First-principles data

compound	symmetry	system	measured	theory	remark	result
Al2 In1 N3	Cmc2_1	-	-	r2SCAN shifted to the HSE06 gap	-	direct-transition absorption onset at α = 1 × 10⁴ cm⁻¹ 3.56 eV; calculated absorption onset relative to the band gap 0.05 eV; direct-transition absorption onset at α = 10 × 10⁴ cm⁻¹ 4.30 eV; 589 nm absorption coefficient due to k-conserving transitions 0.00 per μm; limiting efficiency of a 0.5-micrometre-thick solar cell based on the direct absorption spectrum 1.1 %
Co3 Ga2 Sr1	P6/mmm	-	-	r2SCAN meta-GGA	-	average Bader volume per Sr atom 17.5 Å3; average Bader volume per Co atom 16.1 Å3; average Bader volume per Ga atom 15.7 Å3
Pd5 Sc2 Zr1	Pbam	-	-	r2SCAN meta-GGA	-	magnitude of the Zr quadrupole coupling constant 30.7 MHz; maximum zirconium nuclear quadrupole resonance (NQR) frequency 8.72 MHz
Cu1 Sb1 Ti1	I4/mmm	-	-	r2SCAN meta-GGA	-	electronic density of states at the Fermi level N(EF) 0.51 per eV per atom
Au2 Ga3 Mg4	P-1	-	-	r2SCAN meta-GGA	-	average Bader volume per Mg atom 6.7 Å3; average Bader volume per Au atom 32.7 Å3; average Bader volume per Ga atom 26.0 Å3
Ag1 Si2 Y2	P4/mbm	-	-	r2SCAN meta-GGA	-	bare plasma frequency ωpl 3.62 eV; root mean square (RMS) electron velocity on the Fermi surface 4.49 ×10⁵ m/s; electrical resistivity times electron MFP 18.2 ×10⁻¹⁶ Ω m²; ωp,min 3.32 eV; maximum plasma frequency 3.76 eV; product of resistivity and electron mean free path along the most favourable axis 17.9 ×10⁻¹⁶ Ω m²
Hf2 Mn1 O9 Sr3	P-3m1	-	-	r2SCAN+U	-	average Bader volume per Sr atom 16.3 Å3; average Bader volume per Mn atom 6.5 Å3; average Bader volume per Hf atom 9.5 Å3; average Bader volume per O atom 13.1 Å3
Ga4 Pt13 Y6	Im-3m	-	-	r2SCAN meta-GGA	-	incompressibility 158 GPa
RbTl2ErBr6	R3	-	-	r2SCAN+rVV10 shifted to the HSE06 gap	4f levels left out	direct-transition absorption onset at α = 1 × 10⁴ cm⁻¹ 4.99 eV; calculated absorption onset relative to the band gap 0.16 eV; direct-transition absorption onset at α = 10 × 10⁴ cm⁻¹ 4.99 eV; 589 nm absorption coefficient due to k-conserving transitions 0.00 per μm; limiting efficiency of a 0.5-micrometre-thick solar cell based on the direct absorption spectrum 0.0 %
copper niobate (CuNb2O6)	P-1	-	-	r2SCAN+U	-	max. atomic-sphere spin moment ms 0.72 Bohr magnetons
Ba8 Rh3 Se1	R-3m	-	-	r2SCAN+rVV10	-	stiffness coefficient c11 33.8 GPa; stiffness coefficient c12 12.4 GPa; stiffness coefficient c13 7.9 GPa; stiffness coefficient c33 12.0 GPa; stiffness coefficient c44 4.9 GPa; stiffness coefficient c14 1.5 GPa
Co8 La1 P8 Y3	P4/mmm	-	-	r2SCAN meta-GGA	-	La 5d electron count per atom (filled states) 2.2; mean energy of the filled lanthanum 5d states measured from the Fermi level -3.09 eV; La 4f electron count per atom (filled states) 0.2; mean energy of the filled lanthanum 4f states measured from the Fermi level -1.82 eV; Y 4d electron count per atom (filled states) 2.3; Co 3d electron count per atom (filled states) 8.0
K1 N4 Re1 Th1	P2_1/m	-	-	r2SCAN meta-GGA	-	average electron effective mass 1.60 m₀
Pr2 Zn17	R-3m	-	-	r2SCAN meta-GGA	-	stiffness coefficient c11 175 GPa; stiffness coefficient c12 56.4 GPa; stiffness coefficient c13 42.3 GPa; stiffness coefficient c33 185 GPa; stiffness coefficient c44 60.8 GPa; stiffness coefficient c14 -1.9 GPa
In12 Mg1 Sr2	P4/nbm	-	-	r2SCAN meta-GGA	-	V/N 28 Å3/atom
Ga1 Sb3 Sc5	Pnma	121Sb nuclear gamma resonance (NGR) spectrum	-	r2SCAN meta-GGA	-	average Mössbauer isomer shift (IS) referenced to InSb 1.48 mm/s
LiTlHgF6	P-31c	-	-	r2SCAN meta-GGA	-	F 2p electron count per atom (filled states) 5.7; VBM-referenced center of mass of the occupied F 2p partial DOS -2.10 eV
Ir3 Mn1 Rh1	Cm	-	-	r2SCAN meta-GGA	-	avg. Bader charge (Mn) 0.90 e; avg. Bader charge (Rh) -0.05 e; avg. Bader charge (Ir) -0.28 e
Na2 O8 P2 Th1	C2/c	-	volume 12.34 Å³/atom (diffraction)	r2SCAN meta-GGA	-	V/N 12 Å3/atom
Ga6 Sc1 Y2	P6/mmm	-	-	r2SCAN meta-GGA	-	avg. Bader charge (Y) 1.63 e; avg. Bader charge (Sc) 1.55 e; avg. Bader charge (Ga) -0.80 e
Cu1 Pu3 S6	Cmc2_1	-	-	r2SCAN meta-GGA	-	calculated bandgap 0.0 eV
lithium rubidium sulfate (RbLiSO4)	P2_1/c	-	-	HSE06 hybrid DFT	-	calculated Eg (direct) 7.27 eV; calculated electronic band gap Eg with SOC included 7.21 eV
Pd1 Zn5	Pmmn	-	-	r2SCAN meta-GGA	-	σ_abs/V for a small spherical nanoparticle in water at λ = 400–700 nm 15 μm²/μm³; σ_abs/V for a small spherical nanoparticle in water at λ = 700–1350 nm 2.5 μm²/μm³
Fe4 Nb1 W1	P-3m1	-	-	r2SCAN meta-GGA	-	V/N 13 Å3/atom
Sc2Ge	P4/nmm	-	-	r2SCAN meta-GGA	-	magnetic polarization J 0.017 T; spin polarization at EF 12 %
Ba1 Pd1 Sr1 Zn1	R3m	-	-	r2SCAN+rVV10	-	incompressibility 24 GPa
Al2 Ba1 Fe1 Ga1	P4/mmm	-	-	r2SCAN meta-GGA	metallic, and in good metals electrons carry most of the heat	K/G 1.16; longitudinal elastic wave velocity (vl) 5.05 km/s; transverse sound velocity 3.20 km/s; average speed of sound 3.52 km/s; Debye temperature θD 379 K; κ_min 0.83 W/(m·K)
C7H5AlCl2O2	P-1	-	-	r2SCAN+rVV10	-	hydrostatic bulk modulus 10.8 GPa
Bi2 Pb3 Po2 S4	R-3m	-	-	r2SCAN+rVV10	-	Po 6p electron count per atom (filled states) 4.2; VBM-referenced center of mass of the occupied Po 6p partial DOS -2.16 eV; S 3p electron count per atom (filled states) 4.7; VBM-referenced center of mass of the occupied S 3p partial DOS -2.66 eV
As2 Ba6 Bi1 P1	P2_1/c	-	-	r2SCAN+rVV10	-	energy above the convex hull 106 meV/atom; crystal binding energy relative to isolated atoms 3.74 eV per atom; D_calc 4.70 g/cm3; formation energy with SOC -1.184 eV per atom
Ba1 Ru1 Sb2	Cmcm	-	-	r2SCAN+rVV10	-	density of states at the Fermi energy including spin-orbit interaction 0.58 per eV per atom
C4H8Li2N8O10	P-1	-	-	HSE06 hybrid DFT	-	calculated Eg (direct) 4.01 eV; calculated electronic band gap Eg with SOC included 3.71 eV